Simulation summary

At the revPBE level, a free-standing 2D crystal of Sn3Se5S (ε_biax = +1% in plane) shows a calculated smallest direct gap of 1.301 eV.
According to SevenNet-0 (machine-learned potential), Zr3Au4 (space group R-3) has a bulk modulus of 139 GPa.
According to Stillinger-Weber (force field), Zn5S2Se2Te (space group R3m, rhombohedral) (biaxially strained by +1.6% in the (10-10) plane) has a volume of 23 Å³ per atom.
According to revPBE, FePtPdNi (space group Cmmm, orthorhombic) (biaxially strained by +1.5% in the (001) plane) has a density of states within about 0.2 eV of the Fermi level of 0.963 states/eV per atom, a spin polarisation near the Fermi level of -50.06 % and a largest spin moment on one atom of 3.111 μB.
According to r2SCAN+D3(BJ), W4SeTe7 (space group Pm, monoclinic) (biaxially strained by +4.5% in the (001) plane) has a density of states within about 0.4 eV of the Fermi level of 0.315 states/eV per atom, an energy relative to the unstrained cell of 49.58 meV/atom and a mean in-plane stress, positive in tension of 6.327 GPa.
At the HSE06 level, Ba2ZrTiO6 (space group Amm2) (+3% biaxial strain in the (001) plane) shows a calculated smallest direct gap of 4.460 eV.
At the PBEsol level, Zr3GeO8 (space group Cmmm) shows a bulk modulus of 212 GPa.
At the PBEsol level, SrPbHfTiO6 (space group I-4) (+1% biaxial strain in the (100) plane) shows a volume of 13 Å³ per atom.
According to LAK, B2 ruthenium aluminide has a volume of 14 Å³ per atom. In the lab, it shows a volume of 13.39 Å³/atom (diffraction).
According to PBEsol, LiMgAlF6 (space group P312, trigonal) has a static permittivity of 6.
At the PET-OMat-S (machine-learned potential) level, MoAl12 (space group Im-3, cubic) shows a volume of 17 Å³ per atom.
According to r²SCAN, TaNbVN3 (space group Pm) (+2.4% biaxial strain in the (100) plane, other dimensions held) has a density of states within about 0.4 eV of the Fermi level of 0.111 states/eV per atom, an energy relative to the unstrained cell of 29.44 meV/atom and a mean in-plane stress, positive in tension of 18.73 GPa.
At the PBE level, L10 AuCu shows a volume of 15 Å³ per atom. Experimentally, it has a volume of 14.39 Å³/atom (diffraction).
According to MACE-MPA-0 (machine-learned potential), VAl2 (space group P6/mmm, hexagonal) has a volume of 15 Å³ per atom.
At the PBEsol level, a free-standing 2D crystal of CuNiO4 (ε_biax = +1% in plane) shows a net moment of 0.1 μB per atom.
According to PBE, Ni3Pd (space group Fm-3m, cubic) (under 2 GPa) (remark: without LO-TO splitting) has a top optical phonon of 231 cm⁻¹.
According to MACE-MPA-0 (machine-learned potential), Ta3Ru3Ge2Si (space group P-6, hexagonal) has a bulk modulus of 227 GPa.
At the PBE level, CdAg2Sn (space group F-43m) (remark: doubtful) shows a density of states within about 0.2 eV of the Fermi level of 0.346 states/eV per atom.
At the PBEsol level, Mo2Ga3 (space group P4/m, tetragonal) shows a density of 8.914 g/cm³, a mean distance to the nearest neighbour of 2.550 Å, a lattice constant a of 6.442 Å, a lattice constant c of 3.601 Å and a mean distance from the Mo site to its 12 nearest neighbours of 2.799 Å.
According to MACE-MPA-0+D3(BJ) (machine-learned potential), Zn3InScO6 (space group R3m) has a volume of 13 Å³ per atom.
At the SevenNet-l3i5+D3(BJ) (machine-learned potential) level, SnZnO2 (space group P4mm, tetragonal) shows a lowest optical phonon at the zone centre (negative if imaginary) of 136.2 cm⁻¹.
According to PBE, Cd2Zn3O5 (space group R3m) (+3% biaxial strain in the (10-10) plane) has an energy relative to the unstrained cell of 11.60 meV/atom and a mean in-plane stress, positive in tension of 4.446 GPa.
At the PBE level, Sn2Ge3SiN8 (space group C2, monoclinic) (biaxially strained by +3.6% in the (001) plane) shows a lattice constant a of 10.35 Å, a lattice constant b of 7.208 Å, a lattice constant c of 7.110 Å, a density of 5.407 g/cm³, a mean distance to the nearest neighbour of 1.870 Å and a shortest distance from Si to its first shell of neighbours of 1.792 Å.
According to PET-OMAD-S (machine-learned potential), Na2LiAlH6 (space group Fm-3m) (+2% uniaxial strain along [110], other dimensions held) has an energy relative to the unstrained cell of 0.895 meV/atom and a uniaxial stress, positive in tension of 1.459 GPa.